compound	space group	system	functional	remark	result	observed
NTa	No. 109	-	r2SCAN meta-GGA	-	atomic volume 10.8 Å3/atom	NTa (P6/mmm): volume = 11.28 Å³/atom (diffraction)
Ba4ScSbTa2O12	P4/mmm	-	GGA-PBEsol	-	density 7.393 g cm⁻³; mean nearest-neighbour distance 2.180 angstrom; cell length a 5.837 angstrom; length of lattice vector c 8.371 angstrom; mean nearest-neighbour (NN) distance of scandium for a coordination number of 6 2.081 angstrom; mean nearest-neighbour (NN) distance of antimony for a coordination number of 6 2.162 angstrom	-
Ti3Sb	Pm-3n	neutral Sb vacancy, 32-atom cell	GGA-PBEsol	doubtful: the average over energy may be far from the value at the Fermi level itself, and can even change the other way	near-Fermi-level density of states (DOS, window half-width ≈ 0.4 eV) 1.540 states/eV per atom	-
orthorhombic GeS	Pnma	-	revPBE	-	theoretical electronic band gap 1.07 eV	band gap = 1.6 eV
Mo3Ru5	Pmm2	Pb substituting for Mo (next to 4 Mo and 8 Ru), under +3% of biaxial strain in the (001) plane ({10-10} on the underlying hexagonal axes), 1 in 12	GGA-PBE	-	near-Fermi-level density of states (DOS, window half-width ≈ 0.4 eV) 0.968 states/eV per atom	-
PtAu	P4/mmm	-	SCAN	-	Drude plasma energy ħω_p averaged over directions 7.107 eV; bare in-plane plasma frequency ωp,ab 7.318 eV; c-axis Drude plasma frequency 6.665 eV; directionally averaged resistivity–mean free path product 7.266 10⁻¹⁶ Ω m²; basal-plane ρλ 6.644 10⁻¹⁶ Ω m²; ρλ along the c-axis 8.939 10⁻¹⁶ Ω m²	-
Zr3CN	R-3	-	GGA-PBE	doubtful: it includes the strain energy of another functional's geometry	ΔHf -1.15 eV atom⁻¹	-
ordered In0.8Ga0.2P0.2As0.8 (11-20)	No. 160	8.4 Å film	GGA-PBEsol	-	electron affinity (EA) 4.01 eV	-
pyrochlore Ge2In2O7	-	-	SevenNet-0+D3(BJ) (machine-learned potential)	-	atomic volume 10.8 Å3/atom	Ge2In2O7 (C2/m): volume = 12.73 Å³/atom (300 K, diffraction)
AsGa4NP2	No. 6	-	GGA-PBE	-	atomic volume 18.9 Å3/atom	-
Al5AsIn2P2Sb4	No. 8	-	GGA-PBEsol	-	density 4.383 g cm⁻³; mean nearest-neighbour distance 2.523 angstrom; cell length a 18.39 angstrom; b-axis length 4.228 angstrom; length of lattice vector c 10.38 angstrom; lattice parameter β (conventional cell) 111.9 deg	-
Hf2ZrCN2	I4/mmm	-	MACE-MPA-0 (machine-learned potential)	-	K0 275 GPa	-
CaCl2-type Br2Ca	-	selenium incorporated on the bromine sublattice, 1 in 16	PBE+D4	-	ΔE_sub 2.63 eV	-
SSeTi	No. 186	atomically thin sheet, 2 layers	DFT-LDA	doubtful	ionisation energy 6.42 eV	-
InN4Sc2Y	No. 119	titanium incorporated on the scandium sublattice (site 2 of 2), 12.5% Ti	GGA-PBEsol	-	cell length a 4.610 angstrom; length of lattice vector c 9.183 angstrom; doped-site bond distance d_avg, averaged over the 6 nearest neighbours 2.201 angstrom; volumetric strain based on volume per atom -1.195 %	-
Pb2CGe	R3m	(11-20) surface, 8.2 Å film	r2SCAN+SOC	doubtful	near-Fermi-level density of states (DOS, window half-width ≈ 0.2 eV) 0.429 states/eV per atom	-
AlGaO3	No. 155	neutral missing aluminum atom, 40-atom cell, from the pure elements	PBE+D3(BJ)	doubtful: it includes the strain energy of another functional's geometry	E_form 12.38 eV	-
alpha-quartz SiO2	P3121	(0001) surface, 12.7 Å film	HSE06 hybrid DFT	-	theoretical electronic band gap 5.43 eV	bulk SiO2 (quartz, P3121): band gap = 9.0 eV (approximate)
Pt2SSe2Te	Pm	Bi substituting for Se (site 1 of 2), 25% Bi	DFT-LDA	-	near-Fermi-level density of states (DOS, window half-width ≈ 0.4 eV) 0.267 states/eV per atom	-
rock-salt YS	Fm-3m	(001) surface, 8.3 Å film	LDA (VWN)	doubtful: it includes the strain energy of another functional's geometry	surface energy 0.80 J/m²	-
NbS4Sb	No. 187	bromine incorporated on the sulfur sublattice (next to 3 Sb), 1 in 16	r2SCAN+D3(BJ)-ATM+SOC	doubtful: it includes the strain energy of another functional's geometry	ΔE_sub -0.98 eV	-
BaMgSi (100)	No. 129	4.6 Å film	rev-vdW-DF2	-	electron affinity (EA) 2.00 eV	-
Ru2ScSi2Ta	No. 31	-	GGA-PBE	-	ΔHf -0.76 eV atom⁻¹	-
S2Se2TaW	No. 187	-	DFT-LDA	-	near-Fermi-level density of states (DOS, window half-width ≈ 0.4 eV) 0.373 states/eV per atom	-
ordered Ba0.5Sr0.5Hf0.5Zr0.5O3	No. 47	-	DFT-LDA	-	ΔHf -3.73 eV atom⁻¹	-
L10-ordered GaMn (110)	-	9.4 Å film	PW91	-	net spin moment 1.20 μB per atom	-
AlAs3Ga2	No. 156	neutral missing aluminum atom, 54-atom cell, from the pure elements	r2SCAN meta-GGA	doubtful: it includes the strain energy of another functional's geometry	E_form 4.51 eV	-
SrCaTi2O6	I-42m	(100) surface, 10.9 Å film	r2SCAN meta-GGA	-	electron affinity (EA) 3.50 eV	-
Ge2Pd3PtSi2	No. 6	-	GGA-PBEsol	-	near-Fermi-level density of states (DOS, window half-width ≈ 0.4 eV) 0.269 states/eV per atom	-
HfGeO4	C2/c	neutral Ge vacancy, 24-atom cell	GGA-PBEsol	doubtful: it relaxed to a cell whose proportions differ from the given one's by over 8%	net spin magnetic moment per cell 4 μB; maximum site-projected spin moment 0.585 μB	-
F12MgRb4SrZn2	No. 139	-	GGA-PBEsol	-	ΔHf -2.94 eV atom⁻¹	-
FO2RbS (001)	No. 11	20.4 Å film	PBE0@PBE	-	theoretical smallest direct gap 6.472 eV	-